Simulation summary

[PBEsol] NbPt₃ (I4/mmm), -1.2% biaxial strain in the (001) plane: volume = 15.2 Å³ per atom [observed: unstrained NbPt3 (P21/m): volume 15.35 Å³/atom (diffraction)]
[r2SCAN+D3(BJ)] Se (R3̄m): volume = 26.1 Å³ per atom [observed: Se (P21/c): volume 30.13 Å³/atom (diffraction)]
[mBEEF] YTlB₂O₆ (R3̄): volume = 11.8 Å³ per atom
[PBEsol] HgIn4P4Te (R3m): volume = 27.0 Å³ per atom
[HSE06+D3] GeCl₃ (R3̄), at 4 GPa: volume = 24.7 Å³ per atom
[MEAM (force field)] Co8Pt (I4/mmm), +1% uniaxial strain along [110]: volume = 11.7 Å³ per atom
[r2SCAN] La₃Pd₄Si₄ (Immm): volume = 20.5 Å³ per atom
[r2SCAN+D3(BJ)] C₂₈H₂₂O₂S₄ (P2₁/c), at 0.5 GPa: volume = 10.1 Å³ per atom [observed: C28H22O2S4 (P21/c) at ambient pressure: volume 10.96 Å³/atom (173 K, diffraction)]
[PBEsol] gamma-FeSi₂, +0.5% biaxial strain in the (111) plane: volume = 12.9 Å³ per atom [observed: unstrained FeSi2 (P4/mmm): volume 12.47 Å³/atom (diffraction)]
[r2SCAN+D3(BJ)] CTe₂ (Cmce), at 3 GPa: volume = 26.7 Å³ per atom
[PET-OMat-S (machine-learned potential)] CaZnSn₄ (Immm): volume = 26.8 Å³ per atom
[PBEsol] Al₂SbBi (R3̄m): volume = 24.2 Å³ per atom
[LDA] Ru3Co (Pmm2): volume = 12.4 Å³ per atom
[PET-OMat-S (machine-learned potential)] C₄H₁₂Cl₂CoN₂₀ (P4nc), at 16 GPa: volume = 7.7 Å³ per atom [observed: C4H12Cl2CoN20 (P4nc) at ambient pressure: volume 10.23 Å³/atom (153 K, diffraction)]
[PBEsol] Sn₂Ge₅Te₇ (R3̄m), +2% uniaxial strain along [0001]: volume = 27.4 Å³ per atom
[PET-OMat-S (machine-learned potential)] TaV₂MoO₆ (R3), -0.8% biaxial strain in the (0001) plane (remark: doubtful: it relaxed to a cell whose proportions differ from the given one's by over 8%): volume = 11.9 Å³ per atom